DFT results

At the DFT-PBEsol level, K₃Sb (P6₃/mmc) shows a C33 of 29.04 GPa, a C44 of 4.92 GPa, a Hill-averaged Poisson ratio of 0.277, a longitudinal sound velocity vl (polycrystalline) of 3.057 km s⁻¹, a speed of sound (shear waves, polycrystal) of 1.698 km s⁻¹ and a Debye temperature derived from elastic moduli of 162.1 K.
At the DFT-PBEsol level, smithsonite (ZnCO₃) (R3̄c) (at 10 GPa) shows a C33 of 199.3 GPa, a C44 of 59.82 GPa, a Hill-averaged Poisson ratio of 0.332, a longitudinal sound velocity vl (polycrystalline) of 7.525 km s⁻¹, a speed of sound (shear waves, polycrystal) of 3.772 km s⁻¹ and a Debye temperature derived from elastic moduli of 612.1 K.
According to DFT-r2SCAN, W₃Nb₂ (R3̄m) has a C33 of 344.6 GPa, a C44 of 116.8 GPa, a direction-averaged Drude plasma frequency of 6.376 eV, a Drude ħω_p (ab-plane component) of 6.573 eV, an unscreened plasma frequency along c of 5.961 eV and a ⟨ρλ⟩ (orientational average) of 10.01 10⁻¹⁶ Ω m².
According to BLYP, CuScO₂ (R3̄m) (at the lattice parameters of CuGaO₂) has a C33 of 473.8 GPa, a C44 of 11.30 GPa and a Hill-averaged Poisson ratio of 0.396.
At the DFT-PBEsol level, CdZnSSe (R3m) shows a C33 of 115.5 GPa, a C44 of 18.78 GPa, a Hill-averaged Poisson ratio of 0.342, a longitudinal sound velocity vl (polycrystalline) of 4.183 km s⁻¹, a speed of sound (shear waves, polycrystal) of 2.050 km s⁻¹ and a Debye temperature derived from elastic moduli of 239.5 K.
At the DFT-PBEsol level, anatase-type SnO₂ shows a C33 of 198.7 GPa, a C44 of 37.34 GPa, a Hill-averaged Poisson ratio of 0.352, a longitudinal sound velocity vl (polycrystalline) of 6.015 km s⁻¹, a speed of sound (shear waves, polycrystal) of 2.875 km s⁻¹ and a Debye temperature derived from elastic moduli of 401.5 K. In experiments on SnO2 (P42/mnm), the Debye temperature is 570 K. In experiments on SnO2 (rutile, P42/mnm), the Poisson's ratio is 0.294 (298 K, Hill average from single-crystal constants, ultrasonic pulse), the longitudinal speed of sound is 6.91 km/s (polycrystal) and the transverse speed of sound is 3.818 km/s (298 K, Hill average from single-crystal constants, ultrasonic pulse).
According to DFT-PBEsol, CdPdF6 (R-3) has a C33 of 62.63 GPa, a C44 of 30.75 GPa, a Hill-averaged Poisson ratio of 0.263, a longitudinal sound velocity vl (polycrystalline) of 3.179 km s⁻¹, a speed of sound (shear waves, polycrystal) of 1.803 km s⁻¹ and a Debye temperature derived from elastic moduli of 250.0 K.
According to DFT-PBEsol, NaInSe₂ (R3̄m) has a C33 of 61.05 GPa, a C44 of 23.05 GPa, a Hill-averaged Poisson ratio of 0.249, a longitudinal sound velocity vl (polycrystalline) of 3.834 km s⁻¹, a speed of sound (shear waves, polycrystal) of 2.215 km s⁻¹ and a Debye temperature derived from elastic moduli of 254.8 K.
According to DFT-PBEsol, TiNb₂CN₂ (P6̄m2) has a C33 of 786.4 GPa, a C44 of 119.6 GPa, a direction-averaged Drude plasma frequency of 4.226 eV, a Drude ħω_p (ab-plane component) of 4.438 eV, a ⟨ρλ⟩ (orientational average) of 9.216 10⁻¹⁶ Ω m² and a ρ0λ within the basal plane of 8.182 10⁻¹⁶ Ω m².
At the DFT-PBEsol level, 2H-AlN (at 2 GPa) shows a C33 of 363.3 GPa, a C44 of 112.6 GPa, a Hill-averaged Poisson ratio of 0.259, a longitudinal sound velocity vl (polycrystalline) of 10.60 km s⁻¹, a speed of sound (shear waves, polycrystal) of 6.051 km s⁻¹ and a Debye temperature derived from elastic moduli of 918.7 K. In experiments on AlN (P63mc) at ambient pressure, the longitudinal speed of sound is 11.27 km/s and the Debye temperature is 967 K (from elastic constants, from the measured elastic constants of Gerlich). In experiments on AlN (hexagonal, P63mc) at ambient pressure, the C44 is 118 GPa (single crystal, 298 K). In experiments on AlN (wurtzite, P63mc) at ambient pressure, the C33 is 395 GPa, the Poisson's ratio is 0.23 (ceramic) and the transverse speed of sound is 6333 m/s.
At the DFT (LDA) level, ScAlN2 (R-3m) shows a C33 of 536.6 GPa, a C44 of 154.9 GPa, a Hill-averaged Poisson ratio of 0.218, a longitudinal sound velocity vl (polycrystalline) of 10.42 km s⁻¹, a speed of sound (shear waves, polycrystal) of 6.257 km s⁻¹ and a Debye temperature derived from elastic moduli of 974.0 K.
According to DFT-PBEsol, Zr₂VN₃ (P3̄m1) (remark: doubtful) has a C33 of 443.8 GPa, a C44 of 200.9 GPa, a direction-averaged Drude plasma frequency of 5.794 eV, a Drude ħω_p (ab-plane component) of 5.685 eV, an unscreened plasma frequency along c of 6.007 eV and a ⟨ρλ⟩ (orientational average) of 8.290 10⁻¹⁶ Ω m².
At the DFT-r2SCAN level, Ti₂InB (P6₃/mmc) shows a C33 of 215.1 GPa, a C44 of 69.54 GPa, a Hill-averaged Poisson ratio of 0.225, a longitudinal sound velocity vl (polycrystalline) of 6.088 km s⁻¹, a speed of sound (shear waves, polycrystal) of 3.625 km s⁻¹ and a Debye temperature derived from elastic moduli of 472.1 K.
At the DFT-PBEsol level, Zn2STe (R3m) (+0.75% biaxial strain in the (0001) plane) shows a C33 of 112.2 GPa, a C44 of 23.73 GPa, a strain-induced change in total energy of 0.577 meV/atom, an avg. in-plane stress (+ = tension) of 0.864 GPa, a Hill-averaged Poisson ratio of 0.297 and a longitudinal sound velocity vl (polycrystalline) of 4.304 km s⁻¹.
According to WC, greenockite (CdS) has a C33 of 105.2 GPa, a C44 of 15.12 GPa, a Hill-averaged Poisson ratio of 0.389, a longitudinal sound velocity vl (polycrystalline) of 4.328 km s⁻¹, a speed of sound (shear waves, polycrystal) of 1.849 km s⁻¹ and a Debye temperature derived from elastic moduli of 214.1 K. In experiments on it, the C33 is 91.83 GPa (B4 (α-ZnS type), 300 K), the C44 is 15.04 GPa (wurtzite), the Poisson's ratio is 0.38 (hexagonal, 293 K, polycrystal average from single-crystal data), the longitudinal speed of sound is 4.24 km/s (wurtzite), the transverse speed of sound is 1.76 km/s and the Debye temperature is 219 K (wurtzite, 0 K).
According to DFT-PBEsol, beta-cristobalite SiO₂ (I4̄2d) has a C33 of 82.78 GPa, a C44 of 21.52 GPa, a Hill-averaged Poisson ratio of 0.057, a longitudinal sound velocity vl (polycrystalline) of 5.314 km s⁻¹, a speed of sound (shear waves, polycrystal) of 3.643 km s⁻¹ and a Debye temperature derived from elastic moduli of 477.3 K. Experiment gives SiO2 (amorphous) a Poisson's ratio of 0.17, a transverse speed of sound of 3764 m/s (293 K) and a Debye temperature of 495 K (from elastic constants). Experiment gives SiO2 (amorphous, fused quartz) a longitudinal speed of sound of 5.96 km/s (isotropic glass).